DFT results

HSE06+D3 run on BeIF in P2₁/c finished: calculated smallest direct band-gap energy Eg,dir = 6.09 eV, calculated density = 3.86 g cm⁻³
DFT-r2SCAN run on KCrO2 in R-3m finished: enthalpy of formation = -2.15 eV per atom
DFT-HSE06 run on Mg₃WN₄ in I4/mmm finished: enthalpy of formation = -0.70 eV per atom
DFT-r2SCAN run on LaFeNi₄ in P6₃/mmc finished: net magnetization = 0.73 μB per atom
r²SCANh run on T-YTaO4 in I41/a finished: calculated bandgap energy = 5.88 eV; vs lab value: YTaO4 (P2/c): optical gap = 5.1 eV (at an unstated temperature, from absorption and luminescence, on a powder)
DFT-r2SCAN run on Na₄Co₃O₈ in P1 finished: V/N = 14.0 Å³ per atom
r²SCAN linear response run on Ba₂AgFeO₄ in P4/mmm finished: magnon bandwidth from linear-response theory = 82 meV, linear-response Curie–Weiss temperature ΘCW = -680 K, magnon velocity from linear response = 35.0 km/s
DFT-r2SCAN run on LiLu₂NS₂ in P-3m1 finished: net magnetization = 0.00 μB per atom
vdW-DF-cx run on NbSe2F2 in C2/m finished: net magnetization = 0.00 μB per atom
DFT-HSE06 run on pyrite-type iron diselenide finished: calculated bandgap energy = 1.58 eV; vs lab value: FeSe2 (Pnnm): band gap = 0.9 eV
optB86b-vdW run on palladium dioxide in P6₃mc finished: calculated density = 6.60 g cm⁻³, E_hull (compound itself excluded from the hull) = 15 meV/atom; vs lab value: PdO2 (rutile, P42/mnm): density = 7.44 g/cm³ (powder, pycnometric)
DFT-PBE run on Rb₂Pd₃Se₄ in Fmmm finished: V/N = 28.7 Å³ per atom
anisotropic Eliashberg theory in PBEsol run on ScNi₂P₂ in I4/mmm finished: superconducting transition temperature from anisotropic Eliashberg theory = 0.0 K
r²SCAN+U run on CsCr₂F₆ in C2/m finished: V/N = 16.1 Å³ per atom
r²SCANh run on Mg₂RuH₄ in Cmcm finished: net magnetization = 0.00 μB per atom
DFT-r2SCAN run on silicon diphosphide in P-42m finished: net magnetization = 0.00 μB per atom